Calculated properties

VMoN2 (vanadium molybdenum nitride) (space group Pmm2)
functional: DFT-PBEsol
average volume per atom: 9.1 Å^3/atom

Pb7S6Te (space group R-3m)
functional: PET-MAD-S 1.6 (machine-learned potential)
average volume per atom: 27.9 Å^3/atom

Sc-Ni-Zn compound Sc3NiZn2 (space group P-3m1)
functional: DFT-PBEsol
average volume per atom: 17.0 Å^3/atom

AuCoO2 (gold cobalt oxide) (space group P63/mmc)
functional: DFT-PBEsol
average volume per atom: 10.8 Å^3/atom

double perovskite Ba2O6UZn, (001) in-plane biaxial strain of +1.5%
functional: DFT-r2SCAN
average volume per atom: 15.0 Å^3/atom

In-Sn-Bi compound In9SnBi2 (space group P4/mmm), (001) in-plane biaxial strain of -1%
functional: PET-MAD-S 1.6 (machine-learned potential)
average volume per atom: 27.2 Å^3/atom

GeS2 (space group P42/nmc), at 2 GPa
functional: PET-MAD-S 1.6+D3(BJ) (machine-learned potential)
average volume per atom: 21.0 Å^3/atom
experiment: GeS2 (I-42d) at ambient pressure: volume = 22.88 Å³/atom (diffraction)

Zr4AuIn3 (space group P4/mmm)
functional: DFT-PBEsol
average volume per atom: 20.7 Å^3/atom

Br2Cl4K2Te (space group I4/mmm)
functional: optB88-vdW
average volume per atom: 30.6 Å^3/atom

Au-Zn compound Au3Zn8 (space group C2/m)
functional: DFT-HSE06
average volume per atom: 15.2 Å^3/atom

Ti-Rh-Al compound TiRh4Al5 (space group P4/mmm)
functional: DFT (LDA)
average volume per atom: 13.4 Å^3/atom

Ta-Fe-Co-Sn compound Ta3FeCo7Sn (space group R3m), at 6 GPa
functional: DFT-PBEsol
average volume per atom: 12.1 Å^3/atom